[r2SCAN meta-GGA] BiS2 (space group C2/m): high-frequency dielectric constant ε∞ = 11.97
[r2SCAN meta-GGA] K2AuBi (space group Cmcm, No. 63): high-frequency dielectric constant ε∞ = 8.10
[r2SCAN meta-GGA] MgGeO3 (space group Pna21): high-frequency dielectric constant ε∞ = 3.73, lowest optical phonon frequency at Γ = 72 cm-1, maximum phonon frequency ω_max at Γ (with NAC) = 804 cm-1, average frequency of the IR-active modes = 88 cm-1
[HSE06 hybrid DFT] AgBiTi2O6 (space group R3): high-frequency dielectric constant ε∞ = 5.76, lowest optical phonon frequency at Γ = 65 cm-1, maximum phonon frequency ω_max at Γ (with NAC) = 841 cm-1
[r2SCAN meta-GGA] GeSi2C3 (space group Cmc21, No. 36): high-frequency dielectric constant ε∞ = 6.96, lowest optical phonon frequency at Γ = 202 cm-1, maximum phonon frequency ω_max at Γ (with NAC) = 940 cm-1, dielectric factor 1/ε∞ − 1/ε0 in the Fröhlich coupling = 0.0460
[r2SCAN meta-GGA] Be(N3)Cl (space group Pnma, No. 62): high-frequency dielectric constant ε∞ = 2.79
[r2SCAN meta-GGA] K2PbO3 (space group Cmc21): high-frequency dielectric constant ε∞ = 3.43, lowest optical phonon frequency at Γ = 77 cm-1, maximum phonon frequency ω_max at Γ (with NAC) = 617 cm-1, average frequency of the IR-active modes = 178 cm-1
[HSE06 hybrid DFT] KBiTi2O6 (space group C2/m, No. 12): high-frequency dielectric constant ε∞ = 3.86, lowest optical phonon frequency at Γ = -98 cm-1, maximum phonon frequency ω_max at Γ (with NAC) = 651 cm-1
[r2SCAN meta-GGA] LiGaO2 (space group I-42d): high-frequency dielectric constant ε∞ = 3.13, lowest optical phonon frequency at Γ = 212 cm-1, maximum phonon frequency ω_max at Γ (with NAC) = 770 cm-1, average frequency of the IR-active modes = 429 cm-1; vs lab value: LiGaO2 (Pna21): electronic permittivity = 3.05 (along a)
[r2SCAN meta-GGA] KF2 (space group C2/m, No. 12): high-frequency dielectric constant ε∞ = 2.53
[r2SCAN meta-GGA] K2NaVO4 (space group P21/m, No. 11): high-frequency dielectric constant ε∞ = 2.68, wavenumber of the softest optical phonon = 51 cm-1, maximum phonon frequency ω_max at Γ (with NAC) = 917 cm-1, dielectric factor 1/ε∞ − 1/ε0 in the Fröhlich coupling = 0.257
[r2SCAN meta-GGA] YPaPoO6 (space group Cmcm): high-frequency dielectric constant ε∞ = 5.79, lowest optical phonon frequency at Γ = 53 cm-1, maximum phonon frequency ω_max at Γ (with NAC) = 650 cm-1
[r2SCAN meta-GGA] KCuS (space group Pnma, No. 62): high-frequency dielectric constant ε∞ = 3.76
[r2SCAN meta-GGA] YLF (space group I41/a, No. 88): high-frequency dielectric constant ε∞ = 2.25, wavenumber of the softest optical phonon = 142 cm-1, maximum phonon frequency ω_max at Γ (with NAC) = 587 cm-1, frequency ω for in-phase motion of lithium and its periodic copies = 417 cm-1
[r2SCAN meta-GGA] LiScMgSb2 (space group P3m1, No. 156): high-frequency dielectric constant ε∞ = 14.25, lowest optical phonon frequency at Γ = 88 cm-1, maximum phonon frequency ω_max at Γ (with NAC) = 337 cm-1
[r2SCAN meta-GGA] NaBiZn2Te4 (space group P-3m1, No. 164): high-frequency dielectric constant ε∞ = 10.07